Computed values

Compound & Space group & System & experiment & Theory & Remark & Result \\
\hline
TaSiC$_{2}$ & #156 & (11$\bar{2}$0) facet, 9.7 Å film & - & LDA & - & density of states within about 0.2 eV of the Fermi level 0.317 states/eV per atom \\
MgSiP$_{2}$O$_{8}$ & #38 & neutral interstitial oxygen, 24-atom cell & - & PBEsol & - & calculated widest gap near the Fermi level 2.441 eV; calculated gap between filled and empty levels 1.169 eV \\
Fe$_{2}$PBr & #99 & - & - & PBE+D3(BJ) & - & density of states within about 0.2 eV of the Fermi level 0.627 states/eV per atom; mean Fermi velocity 2.565 10⁵ m/s; spin polarisation near the Fermi level -21.14 %; largest spin moment on one atom 2.141 μB; elastic constant C11 73.02 GPa; elastic constant C12 86.32 GPa \\
ordered WS$_{1.2}$Se$_{0.8}$ & #8 & - & - & PBE+D3(BJ) & - & hole mass (harmonic mean over directions) 0.719 m_e \\
ordered Mg$_{0.5}$Zn$_{0.5}$O & #166 & neutral zinc antisite on the magnesium site, under +2.4% of biaxial strain in the (0001) plane ({111} on the underlying cubic axes), 28-atom cell, from the pure elements & - & PBEsol & - & defect formation energy 2.83 eV \\
Rh2O3(II)-type Ga$_{2}$O$_{3}$ & - & - & Ga2O3 (C2/m): formation enthalpy -1090 kJ/mol & PBE+D3(BJ) & doubtful: it includes the strain energy of another functional's geometry & energy of formation -1.85 eV per atom \\
HPbOBr & Pnma & (100) surface, 10.9 Å film & - & LAK & - & ionization potential 6.88 eV \\
H4CdZnO4 & P2/m & Al substituting for Zn, 1 in 4 & - & r²SCAN+D3(BJ) & - & calculated widest gap near the Fermi level 2.546 eV; calculated gap between filled and empty levels 0.000 eV \\
211 MAX phase AlV$_{2}$C & - & tin-for-aluminum substitution, 1 in 8 & - & r²SCAN & - & density of states within about 0.4 eV of the Fermi level 0.563 states/eV per atom \\
YBr & #164 & lanthanum-for-yttrium substitution, 12.5% La & - & r²SCAN+D3(BJ) & doubtful: the cells may differ in a second way, such as a distortion that only some of them made, so their differences needn't come from the stated change & lattice constant a 3.788 Å; mean distance from the doped site to its 3 nearest neighbours 3.071 Å; change in volume per atom 1.858 % \\
LuLaO$_{3}$ & #156 & (11$\bar{2}$0) facet, 7.5 Å film & - & PBE & - & ionization potential 4.17 eV \\
SnSSe & #156 & neutral vacant sulfur site (site 4 of 4), 36-atom cell & SnSSe (alloy, P-3m1): band gap 1.59 eV (nanostructure, diffuse reflectance) & PBE+D3(BJ) & - & calculated widest gap near the Fermi level 0.452 eV; calculated gap between filled and empty levels 0.452 eV \\
GaS & #160 & nanosheet, 1 layer & - & PBE+D3(BJ) & - & electron affinity 3.70 eV \\
LTO CuLa$_{2}$O$_{4}$ & - & neutral vacant oxygen site (5-fold site), 28-atom cell, from the pure elements & - & SevenNet-l3i5 (machine-learned potential) & - & defect formation energy 3.95 eV \\
Pb$_{3}$SnCo$_{4}$Nb$_{4}$ & #215 & - & - & PBEsol & - & density 10.59 g/cm³; mean distance to the nearest neighbour 2.569 Å; lattice constant a 5.956 Å; mean distance from Sn to its 4 nearest neighbours 2.550 Å; mean distance from Pb to its 4 nearest neighbours 2.589 Å \\
In4Ga2ScAlN8 & C2 & - & - & PET-MAD-S 1.6 (machine-learned potential) & - & volume 13.6 Å³ per atom \\
Al$_{2}$B$_{2}$PN$_{3}$ & #44 & - & - & PBE+D3(BJ) & - & density 2.662 g/cm³; mean distance to the nearest neighbour 1.671 Å; lattice constant a 2.823 Å; lattice constant b 29.44 Å; lattice constant c 4.460 Å; mean distance from N to its nearest neighbour 1.600 Å \\
GeC3Si6 & Cm & - & - & GFN1-xTB (tight binding) & - & volume 15.4 Å³ per atom \\
GeSiO4 & C2 & (001) surface, 6.3 Å film & - & PBEsol & - & mean distance to the nearest neighbour 1.641 Å; distance between the film's outermost nuclei 6.079 Å; shortest distance between two atoms 1.629 Å \\
chalcopyrite InCuTe$_{2}$ & - & (110) facet, 8.9 Å film & InCuTe2 (I-42d): band gap 0.97 eV (single crystal, 300 K, direct, n-type, In-annealed, optical absorption) & PBEsol & - & calculated smallest direct gap 0.684 eV \\
δ′-NbN & P63/mmc & (10-10) surface, 7.7 Å film & - & PBEsol & - & density of states within about 0.2 eV of the Fermi level 0.466 states/eV per atom \\
SiGe & P3m1 & neutral Ge vacancy (site 4 of 4), 32-atom cell, Ge-rich & - & SCAN & doubtful: it includes the strain energy of another functional's geometry & defect formation energy 3.71 eV \\
GaAlNAs & R3m & Te substituting for As, 1 in 7 & - & r²SCAN & - & density of states within about 0.4 eV of the Fermi level 0.083 states/eV per atom \\
Al$_{2}$CuCo & #123 & - & - & PBEsol & - & density of states within about 0.2 eV of the Fermi level 0.422 states/eV per atom; mean Fermi velocity 5.122 10⁵ m/s; spin polarisation near the Fermi level 0.00 %; largest spin moment on one atom 0.432 μB \\